First-principles data

With DFT-r2SCAN, we obtain for Ni3RhSi4 (nickel rhodium silicide) (space group Pm) a bulk modulus B0 of 189 GPa. Calculations on CaRh intermetallic (space group Cmcm) with DFT-r2SCAN (remark: the magnetic order is undecided) yield a highest magnetic moment on any atom of 0.28 Bohr magnetons, a Js of 0.06 T, a magnitude of the spin polarization at the Fermi level of 6 % and a ferromagnetic stabilization energy relative to the lowest competing magnetic order of -1 meV per magnetic atom. Calculations on MnCo5Ga2 intermetallic (space group I4/mmm) with r2SCAN+rVV10 yield a calculated VBM–CBM gap of 0.00 eV. Calculations on CuGeAsS (space group R3m) with DFT-HSE06 yield a κph at room temperature along the most thermally conductive direction, from the BTE at the HSE06 level of 12.99 W/(m·K). Calculations on TmZnSn2 intermetallic (space group P4/nmm) (compare: mixture) with RPBE against the same mixture relaxed again yield a RPBE energy relative to the mixture of competing phases of 3 meV per atom. With DFT-r2SCAN, we obtain for In2GeSe (space group I-42d) a κL along a at room temperature (BTE, r2SCAN) of 6.16 W/(m·K), a b-axis lattice thermal conductivity at room temperature from the Boltzmann transport equation with r2SCAN of 6.16 W/(m·K), a c-axis lattice thermal conductivity at room temperature from the Boltzmann transport equation with r2SCAN of 5.99 W/(m·K), a phonon mean free path at 50% cumulative lattice thermal conductivity at room temperature (BTE, r2SCAN) of 110.2 nm, an average LTC at room temperature excluding isotope scattering, from r2SCAN Boltzmann transport calculations of 6.16 W/(m·K) and a r2SCAN four-phonon scattering fraction for heat-carrying modes at room temperature of 17.3 %. With DFT-HSE06, we obtain for KTlBr4 (potassium thallium bromide) (space group Pnna) a calculated smallest valence-to-conduction band separation at the same k-point of 3.13 eV, a density ρ of 3.98 g/cc and an energy above the lowest-energy combination of other phases of -46 meV per atom. Calculations on LaRuGe (lanthanum ruthenium germanide) (space group P4/nmm) with DFT-r2SCAN yield an electrical resistivity of a square nanowire 8 nm wide at room temperature (r2SCAN, with any SOC correction) of 64.7 μΩ cm, an electron transport relaxation time τtr at room temperature (Drude model, r2SCAN, incl. any SOC correction) of 6.8 fs, a phonon contribution to the resistivity at 77 K from Ziman's formula with the r2SCAN functional and any spin-orbit coupling (SOC) correction of 13.00 μΩ cm, a plasma frequency ωp (r²SCAN, with any spin-orbit correction) of 3.24 eV, a phonon-limited TCR at room temperature (r2SCAN, including any SOC correction) of 0.351 % per K and an electrical resistivity anisotropy ratio (max/min) of 1.44. With r2SCAN+rVV10, we obtain for Bi2O2S (space group I4/mmm) a density ρ of 9.16 g/cc, an energy above the lowest-energy combination of other phases of -45 meV per atom and a cohesive energy (E_coh) of 3.89 eV/atom. Calculations on westerveldite (iron arsenide) with DFT-r2SCAN yield a bulk modulus B0 of 95 GPa. As measured, it has a bulk modulus of 113.5 GPa (orthorhombic MnP-type, powder, 300 K, x-ray diffraction in diamond anvil cell). Calculations on Li5Ni3N3 (lithium nickel nitride) (space group P-62m) with DFT-PBEsol yield a 300 K nanowire resistivity for a square cross section 8 nm on a side of 2.0 μΩ cm. Calculations on Cd2TeS (space group R3m) with phonons at Γ and the response to a field (r2SCAN+rVV10) yield a total (electronic + ionic) dielectric constant passed to AMSET of 10.5 and an effective polar phonon frequency in energy units of 28 meV. Calculations on Li2ZrN2 (space group P-3m1) with r2SCAN with the gap of HSE06, with independent particles yield an extinction coefficient κ of the film at a wavelength of 532 nm of 0.00 and an optical constant n of the film at a wavelength of 532 nm of 2.72. Calculations on C (space group Fd-3m) with DFT-HSE06 yield a calculated smallest valence-to-conduction band separation at the same k-point of 7.03 eV, a density ρ of 3.58 g/cc and an energy above the lowest-energy combination of other phases of 63 meV per atom. Measurements on it find a smallest direct gap of 7.3 eV (ultraviolet reflectance with Kramers-Kronig analysis) and a density of 3.52 g/cm³ (diamond, natural). With DFT-r2SCAN, we obtain for Ca3Al intermetallic (space group Pnma) a density ρ of 1.75 g/cc, an energy above the lowest-energy combination of other phases of 32 meV per atom, a cohesive energy (E_coh) of 2.60 eV/atom and a total density of states (TDOS) at EF of 0.35 per eV per atom. When Ca3Al (amorphous) is measured, the density is 1.8 g/cm³. With DFT-r2SCAN, we obtain for ZrTaN (zirconium tantalum nitride) (space group P4/nmm) a shear modulus of elasticity of 108 GPa and a tensile modulus of 279 GPa.